Pt2Ni2SiGe3 (space group Pm), +3.6% uniaxial strain along [010] | PET-OMat-S (machine-learned potential) | volume 15 Å³ per atom
GeBi2S2Te2 (space group #166) | vdW-DF2 | volume 32 Å³ per atom
Ag-Cu-Al compound AgCuAl2 (space group #47) | DFT-PBEsol | volume 15 Å³ per atom
cadmium mercury selenide (Cd3HgSe4) (space group #156) | DFT-PBEsol | volume 28 Å³ per atom
Ge7Si (space group #25), -3% biaxial strain in the (100) plane | DFT (LDA) | volume 21 Å³ per atom
L10 PdZn, +1.6% uniaxial strain along [001] | rVV10 | volume 15 Å³ per atom [measured: unstrained PdZn (P4/mmm): volume 14.06 Å³/atom (diffraction)]
Cu4ICl3 (space group P-43m), -3% biaxial strain in the (111) plane | DFT-r2SCAN | volume 21 Å³ per atom
Ba-Bi compound Ba4Bi3 (space group #220), -0.75% biaxial strain in the (111) plane | DFT-PBEsol | volume 41 Å³ per atom [measured: unstrained Ba4Bi3 (I-43d): volume 41.94 Å³/atom (diffraction)]
silver tantalum sulfide (AgTaS3) (space group #38) | DFT (LDA) | volume 18 Å³ per atom [measured: AgTaS3 (Cmc21): volume 18.39 Å³/atom (diffraction)]
Ge2PbC3 (space group #156), -1.5% uniaxial strain along [0001] | DFT (LDA) | volume 13 Å³ per atom
B4 MgO, +1.5% biaxial strain in the (11-20) plane | SCAN | volume 12 Å³ per atom [measured: unstrained MgO (Fm-3m): volume 9.28 Å³/atom (77 K, diffraction)]
Sc2BN3 (space group P-3m1) | DFT-PBEsol | volume 9 Å³ per atom
La-Ag compound LaAg2 (space group #74) | MACE-MPA-0 (machine-learned potential) | volume 25 Å³ per atom
Na4H3F (space group #221), +0.5% uniaxial strain along [110] | DFT-PBEsol | volume 13 Å³ per atom
MgZn4Se2Te3 (space group #119) | RPBE | volume 30 Å³ per atom
δ′-NbN | DFT-PBEsol | volume 11 Å³ per atom [measured: volume 10.55 Å³/atom (diffraction)]
YAlTaNbO8 (space group #3) | DFT-PBE | volume 12 Å³ per atom
ScSnSe2I (space group #119), +3% uniaxial strain along [001] | DFT-PBE | volume 35 Å³ per atom
Ta-Nb-Pb compound Ta3Nb3Pb2 (space group #155) | MACE-MPA-0 (machine-learned potential) | volume 19 Å³ per atom
manganese molybdenum nitride (MnMoN2) (space group #194) | DFT (LDA) | volume 9 Å³ per atom
Ti3SiO8 (space group P2/m), -2.4% biaxial strain in the (001) plane | GFN1-xTB (tight binding) | volume 9 Å³ per atom
calcium lead telluride (CaPbTe2) (space group #123), +2.4% biaxial strain in the (001) plane | optB88-vdW | volume 36 Å³ per atom
Zr5S8Se2 (space group #164) | PBE+D3(BJ) | volume 22 Å³ per atom
Co2Ni2GeSi3 (space group Pm), +2% uniaxial strain along [001] | DFT-PBEsol | volume 12 Å³ per atom